Computed values

We ran DFT (LDA) on NaYS2 (sodium yttrium sulfide) in R-3m and found that its average volume per atom is 21 Å^3/atom. In the lab, it shows a volume of 22.49 Å³/atom (302 K, diffraction).
We ran PET-MAD-S 1.6 (machine-learned potential) on alpha-calcium difluoride ((001) in-plane biaxial strain of -3%) and found that its average lattice thermal conductivity at 300 K is 12.56 W/(m K), its lattice thermal conductivity κ⊥ (normal to c) at 300 K is 12.17 W/(m K), its c-axis lattice thermal conductivity at 300 K is 13.34 W/(m K) and its orientation-averaged phonon thermal conductivity at 300 K for isotopically pure material is 12.64 W/(m K). Experimentally, unstrained CaF2 (Fm-3m) has a thermal conductivity of 9.5 W/(m K) (298 K). Experimentally, unstrained CaF2 (cubic, Fm-3m) has a thermal conductivity of 10 W/(m K). Experimentally, unstrained CaF2 (fluorite, Fm-3m) has a thermal conductivity of 9.7 W/(m K) (300 K).
When ordered AlP0.5Sb0.5 in P3m1 is calculated with PET-OMat-S (machine-learned potential), the average lattice thermal conductivity at 300 K is 26.37 W/(m K), the lattice thermal conductivity κ⊥ (normal to c) at 300 K is 30.04 W/(m K), the c-axis lattice thermal conductivity at 300 K is 19.04 W/(m K) and the orientation-averaged phonon thermal conductivity at 300 K for isotopically pure material is 26.80 W/(m K).
When NiCu3 in P-6m2 is calculated with DFT-PBEsol, the electrical resistivity at 300 K is 3 μΩ·cm. As measured, Cu0.75Ni0.25 (alloy, Fm-3m) has a resistivity of 30.6 μΩ cm (polycrystal, 293 K, annealed, nominal composition).
When rock-salt lithium iodide ((001) in-plane biaxial strain of +0.75%) is calculated with DFT-PBEsol (remark: doubtful), the electron effective mass m* is 0.58 m0.
When hcp hafnium metal in P6_3/mmc (shear strain of +3% between the [0001] and [11-20] directions) is calculated with DFT-r2SCAN, the DOS near EF (about ±0.2 eV) is 0.680 states/eV per atom, the mean Fermi velocity ⟨vF⟩ is 4.467 10⁵ m/s, the ħω_p (directional average) is 4.250 eV, the bulk resistivity × MFP, directional mean is 14.08 10⁻¹⁶ Ω m², the energy relative to the unstrained structure is 4.000 meV/atom and the σ_shear is 1.862 GPa.
We ran DFT (LDA) on B19 AuCd in Pmma and found that its average volume per atom is 18 Å^3/atom. In the lab, it shows a volume of 18.27 Å³/atom (diffraction).
We ran DFT-PBEsol on Ru3Cu in P-6m2 and found that its bulk modulus B0 is 278 GPa.
When InI in Cmcm (at 4 GPa) is calculated with DFT-PBEsol, the electron effective mass m* is 0.13 m0.
We ran DFT-PBEsol on ordered Rb0.75Na0.25Br in Pm-3m and found that its bulk modulus B0 is 15 GPa.
We ran DFT-HSE06 on rock-salt CsF in Fm-3m and found that its calculated lowest direct bandgap is 7.499 eV.
We ran MACE-MPA-0 (machine-learned potential) on NbCoCuAl in P4mm and found that its frequency of the lowest Γ-point optical mode (negative values denote imaginary frequencies) is 111.2 cm⁻¹.
When TiRu in R-3m is calculated with optB88-vdW, the average volume per atom is 15 Å^3/atom. Experiment gives TiRu (Pm-3m) a volume of 14.42 Å³/atom (diffraction).
When TiTaCu2 in Pmmm is calculated with DFT-r2SCAN, the Poisson's ratio (Hill) is 0.349, the polycrystalline longitudinal sound velocity is 4.816 km/s, the transverse sound velocity vt of the polycrystalline aggregate is 2.322 km/s and the Debye temperature ΘD from the average sound velocity is 319.4 K.
We ran DFT-PBEsol on Ti2CN in P4/mmm (in the unit cell of Zr2CN) and found that its elastic constant C13 is 51.93 GPa, its elastic constant C33 is 137.2 GPa, its elastic constant C44 is 144.2 GPa, its Poisson's ratio (Hill) is 0.095, its polycrystalline longitudinal sound velocity is 6.969 km/s and its transverse sound velocity vt of the polycrystalline aggregate is 4.661 km/s. Measurements on unstrained Ti2CN (alloy, Fm-3m) find a Poisson's ratio of 0.17 (sound velocity).
When YAlN2 in P3m1 (in the unit cell of InAlN2) is calculated with HSE06@PBE, the calculated lowest direct bandgap is 3.892 eV.